MnO2 in C2/m; GGA-PBE; calculated direct gap Eg^dir 0.46 eV; vs measured: MnO2 (pyrolusite, P42/mnm): band gap 0.25 eV
SrGdAgS3 in C2/m; r2SCAN+rVV10; ΔHf -1.8 eV per atom
Si2O3I2 in Cm; GGA-PBE; calculated direct gap Eg^dir 3.92 eV
CsMnFeSe3 in C222_1; r2SCAN+rVV10; ΔHf -0.9 eV per atom
BaGaSiH in P-3m1; DD-RSH-CAM with spin-orbit coupling; calculated energy band gap 0.1 eV
Li3NbS4 in I-42m; HSE; calculated direct gap Eg^dir 3.59 eV
CsMnP in P4/nmm; r²SCAN; E_compound − E_competing phases -102 meV atom⁻¹
ZnIn4P4S in R3m; r2SCAN+rVV10; bulk modulus 70 GPa
Mg(OH)2 in Pmn2_1; r2SCAN+D3; calculated energy band gap 5.3 eV
SrAl2O4 in I-4; HSE; calculated direct gap Eg^dir 6.09 eV; vs measured: SrAl2O4 (P21): optical gap 6.5 eV (onset of fundamental absorption in VUV spectra)
K2CoO3 in Imm2; r2SCAN+U; ΔHf -1.3 eV per atom
Li3Mn4O8 in C2/m; r2SCAN+U (remark: the magnetic order is undecided); maximum atomic magnetic moment μ_max 3.32 Bohr magnetons; magnetization 0.00 T; FM stabilisation energy against the most favourable competing order -31 meV per magnetic atom
Ca2PF in R-3m; r²SCAN; net magnetic moment μ 0.0 μ_B/atom
ZnMnTiO4 in Imma; r2SCAN+U; ΔHf -2.5 eV per atom
SrTaO2N in Imma; r²SCAN; V/N 13 Å³ per atom
LiAgF4 in P21/c; r²SCAN; V/N 12 Å³ per atom
Fe4Co3Al in R-3m; GGA-PBE; mass per unit volume 7.68 g/cm^3; E_compound − E_competing phases 34 meV atom⁻¹; E_coh per atom 4.94 eV per atom; D(EF) 0.43 per eV per atom
MgAl2Te4 in I-4; HSEsol; V/N 32 Å³ per atom
PbSb2F12 in P-3; r²SCAN; mass per unit volume 4.65 g/cm^3; E_coh per atom 3.74 eV per atom
W6Fe7 in R-3m; GGA-PBE; ΔHf 0.0 eV per atom
RbWBr6 in C2/c; r2SCAN+U+rVV10; ΔHf -0.9 eV per atom
FePdOCl3 in C2/m; r2SCAN+U+rVV10; maximum atomic magnetic moment μ_max 3.76 Bohr magnetons; magnetization 0.00 T; FM stabilisation energy against the most favourable competing order -146 meV per magnetic atom
SrHgF4 in I41/amd; r²SCAN; net magnetic moment μ 0.0 μ_B/atom
Sc5Fe2Sb in I4/mcm; GGA-PBE; mass per unit volume 4.61 g/cm^3; E_compound − E_competing phases 46 meV atom⁻¹; E_coh per atom 4.50 eV per atom; D(EF) 0.84 per eV per atom